Simulation summary

Within r2SCAN+rVV10, NiC2O4 (space group No. 14) is found to have a ΔE_f of -1.25 eV per atom. In the lab, it shows a formation enthalpy of -855.1 kJ/mol (powder).
In12V3WO28 (space group No. 44) was studied in DFT-HSE06, where its calculated electronic band gap equals 1.23 eV.